compound & symmetry & case & theory & remark & cell volume per atom [A^3/atom] & experimental value \\
\hline
CuZr$_3$N & Cmcm & - & PET-MAD-S 1.6 (machine-learned potential) & - & 16.7 & - \\
SnMn$_3$ & Pm$\bar{3}$n & - & r2SCAN & not the ground state & 16.9 & SnMn3 (P63/mmc): volume = 15.77 Å³/atom (diffraction) \\
Ba2UZnO6 & Fm-3m & +1.5% biaxial strain in the (001) plane & PBEsol & - & 14.7 & - \\
AlPtSr$_2$ & R3m & - & HSE06 & - & 34.3 & - \\
AlGaSTeSe & P1 & P1 order with 71% unlike pairs & r2SCAN & - & 26.8 & - \\
Cd6SSeTe4 & P-3m1 & - & MACE-MPA-0 (machine-learned potential) & - & 26.7 & - \\
Tl$_4$Se$_5$Te & I4/m & - & PET-OMat-S (machine-learned potential) & - & 28.9 & - \\
SbN$_9$ & R$\bar{3}$ & at 1 GPa & HSE06+D3 & - & 14.1 & - \\